DFT results

When NbO₂I (P2₁/m, monoclinic) is calculated with r2SCAN+rVV10 (remark: without LO-TO splitting), the highest optical phonon frequency at Γ is 765 cm-1. We ran r2SCAN+rVV10 on Cs₂LaLuS₄ (P-3m1, trigonal) (remark: without LO-TO splitting) and found that its highest optical phonon frequency at Γ is 285 cm-1. When Ca₇Mg₅Te₄O₂₄ (R3, rhombohedral) is calculated with r²SCAN (remark: without LO-TO splitting), the highest optical phonon frequency at Γ is 781 cm-1. We ran r2SCAN+rVV10 on NaMgPO₄ (Pca2₁, orthorhombic) (remark: without LO-TO splitting) and found that its highest optical phonon frequency at Γ is 1131 cm-1. When GeAsSe (Pnna, orthorhombic) is calculated with r²SCAN (remark: without LO-TO splitting), the highest optical phonon frequency at Γ is 321 cm-1. When SrLa₄Ti₄O₁₅ (P-3c1, trigonal) is calculated with PBEsol (remark: without LO-TO splitting), the highest optical phonon frequency at Γ is 776 cm-1. We ran r²SCAN on beta-KBiS₂ (remark: without LO-TO splitting) and found that its highest optical phonon frequency at Γ is 254 cm-1. We ran r²SCAN on PmTaO₄ (P2₁/c, monoclinic) (remark: without LO-TO splitting) and found that its highest optical phonon frequency at Γ is 863 cm-1. When ordered Cs₀.₂Na₀.₂Li₀.₆Cl (Pm, monoclinic) is calculated with r²SCAN (remark: without LO-TO splitting), the highest optical phonon frequency at Γ is 402 cm-1. When BrCl (Cmcm, orthorhombic) is calculated with r2SCAN+rVV10 (remark: without LO-TO splitting), the highest optical phonon frequency at Γ is 278 cm-1. When bismoclite (BiOCl) (P4/nmm, tetragonal) is calculated with HSE06 (remark: without LO-TO splitting), the highest optical phonon frequency at Γ is 508 cm-1. When LuTiTaO₆ (P3, trigonal) is calculated with HSE06 (remark: without LO-TO splitting), the highest optical phonon frequency at Γ is 776 cm-1. When Li₂TiWO₆ (R3, rhombohedral) is calculated with PBEsol (remark: without LO-TO splitting), the highest optical phonon frequency at Γ is 903 cm-1. When Ca(SCN)Cl (Pnma, orthorhombic) is calculated with r2SCAN+rVV10 (remark: without LO-TO splitting), the highest optical phonon frequency at Γ is 2136 cm-1. When Cs12Zr6AsF33 (P1) is calculated with r²SCAN (remark: without LO-TO splitting), the highest optical phonon frequency at Γ is 568 cm-1. When NaB5C (I4/mmm) is calculated with r²SCAN (remark: without LO-TO splitting), the highest optical phonon frequency at Γ is 1361 cm-1. We ran r²SCAN on Cs₂LiScF₆ (Fm-3m, cubic) (remark: without LO-TO splitting) and found that its highest optical phonon frequency at Γ is 459 cm-1. We ran r²SCAN on Nb₂O₅ (C2, monoclinic) (remark: without LO-TO splitting) and found that its highest optical phonon frequency at Γ is 1002 cm-1. In the lab, Nb2O5 (H, P2/m) shows a highest zone-centre phonon of 995 cm⁻¹ (298 K). We ran r2SCAN+rVV10 on NaAuSe (Cmcm, orthorhombic) (remark: without LO-TO splitting) and found that its highest optical phonon frequency at Γ is 232 cm-1. We ran r2SCAN+rVV10 on Ba₂La₂N₃Br (R-3m, rhombohedral) (remark: without LO-TO splitting) and found that its highest optical phonon frequency at Γ is 461 cm-1. We ran r2SCAN+rVV10 on BiSbTeSe₂ (P2₁/m, monoclinic) (remark: without LO-TO splitting) and found that its highest optical phonon frequency at Γ is 187 cm-1. Experimentally, BiSbTeSe2 (alloy, R-3m) has a highest zone-centre phonon of 186.6 cm⁻¹ (5 K, Raman). We ran HSE06 on Cs₂RbYF₆ (Fm-3m, cubic) (remark: without LO-TO splitting) and found that its highest optical phonon frequency at Γ is 482 cm-1. We ran r²SCAN on Bi2AlReO8 (Pm) (remark: without LO-TO splitting) and found that its highest optical phonon frequency at Γ is 994 cm-1. We ran r²SCAN on TlI (Cmcm) (remark: without LO-TO splitting) and found that its highest optical phonon frequency at Γ is 66 cm-1.